Calculated properties

formula; symmetry; case; method; remark; ΔEf [eV per atom]; experiment
manganese telluride; Cmcm; -; PET-OMat-S (machine-learned potential); doubtful: it relaxed to a cell whose proportions differ from the given one's by over 8%; -0.12; MnTe (P63/mmc): formation enthalpy -109 kJ/mol (at 298 K, from electromotive forces at 300–450 K)
SrCaZr2O6; P4mm; -; r2SCAN+rVV10; doubtful: it includes the strain energy of another functional's geometry; -3.59; -
Ti3Co3Ge2Si; P-6; -; DFT (LDA); doubtful: it includes the strain energy of another functional's geometry; -0.76; -
CaZn2Sb2; P-3m1; -; PET-MAD-S 1.6 (machine-learned potential); -; -0.58; -
AlTiCN; R3m; -; PET-MAD-S 1.6 (machine-learned potential); -; -1.03; -
TiSi2O6; C2; -; MS2; doubtful: it includes the strain energy of another functional's geometry; -2.95; -
YPd3Ge; P4mm; -; DFT-PBE; -; -0.75; -
zinc sulfate; F-43m; -; DFT-PBE; -; -1.37; ZnSO4 (Pnma): formation enthalpy -983 kJ/mol, or -1.698 eV/atom (powder, standard thermochemical table)
MnCoNi6; P4/mmm; -; DFT-PBEsol; -; -0.03; -
Sn4SSeTe2; Pm; -; DFT (LDA); doubtful: it includes the strain energy of another functional's geometry; -0.32; -
PbHg2STe2; P3m1; -; DFT-PBEsol; -; -0.10; -
HfTa2; Fd-3m; -; SevenNet-l3i5 (machine-learned potential); -; 0.07; -
ScNb3Al12; P4mm; -; DFT-PBE; -; -0.37; -
BiSbTe3; -; free-standing 2D crystal; DFT (LDA); -; -0.10; -
Ga2O2Se; I4/mmm; -; AM05; -; -0.97; -
HfZrCN; P3m1; -; DFT (r2SCAN); -; -1.42; -